[optB88-vdW] NbSn (P2_13): volume = 21 Å³/atom
[r2SCAN] CdHg5S2Se4 (P1), -0.5% biaxial strain in the (001) plane: volume = 28 Å³/atom
[r2SCAN] LaNiZn4 (P-6m2): volume = 17 Å³/atom
[vdW-DF-cx] rock-salt ScSe (Fm-3m): volume = 20 Å³/atom; vs expt.: volume = 20.09 Å³/atom (diffraction)
[MACE-MPA-0 (machine-learned potential)] Y2InSc3O6 (C2/m): volume = 17 Å³/atom
[HSE06] ZrNiGe half-Heusler, -1.5% biaxial strain in the (001) plane: volume = 16 Å³/atom
[r2SCAN] Ge4SnSSe4 (R3m) (remark: doubtful: it relaxed to a cell whose proportions differ from the given one's by over 8%): volume = 24 Å³/atom
[HSE06] HgIn2Se4 (P-42m): volume = 30 Å³/atom; vs expt.: HgIn2Se4 (I-4): volume = 28.00 Å³/atom (diffraction)
[rigid-ion Morse (force field)] Zn6TiO8 (Fm-3m), -1.5% uniaxial strain along [111]: volume = 10 Å³/atom
[rVV10] ZnTe (C2/m): volume = 29 Å³/atom; vs expt.: ZnTe (F-43m): volume = 28.22 Å³/atom (diffraction)
[HSE12s] hcp Au (P6_3/mmc), -0.5% uniaxial strain along [11-20]: volume = 18 Å³/atom; vs expt.: unstrained Au (P63/mmc): volume = 17.77 Å³/atom (diffraction)
[PET-MAD-S 1.6 (machine-learned potential)] Al4Sb3As (R-3m), at 6 GPa: volume = 21 Å³/atom
[HSE12] TiSe (P-6m2): volume = 16 Å³/atom; vs expt.: TiSe (P63/mmc): volume = 17.06 Å³/atom (diffraction)
[HISS] CuPdSn8 (C222): volume = 24 Å³/atom
[LDA] InGaS2 (Pmn21): volume = 20 Å³/atom
[PBEsol] Al2B4As3Sb3 (P3m1): volume = 19 Å³/atom
[r2SCAN] Au4SnSiS6 (Cm): volume = 25 Å³/atom
[r2SCAN] InSc2N3 (I-4m2): volume = 15 Å³/atom
[PBEsol] PbTe (P6_3/mmc), +2.4% biaxial strain in the (11-20) plane: volume = 35 Å³/atom; vs expt.: unstrained PbTe (Fm-3m): volume = 33.61 Å³/atom (298 K, diffraction)
[r2SCAN] IrSn (Cmcm): volume = 19 Å³/atom; vs expt.: IrSn (P63/mmc): volume = 19.05 Å³/atom (diffraction)
[HSE06] CaMg2Se3 (Immm): volume = 22 Å³/atom
[LDA] AgAuCdGeTe4 (I-4): volume = 30 Å³/atom
[OFR2] Hf3Ge3N8 (R-3m), -3% biaxial strain in the (11-20) plane: volume = 11 Å³/atom
[PBEsol] Y4AlGa3O12 (P-1): volume = 11 Å³/atom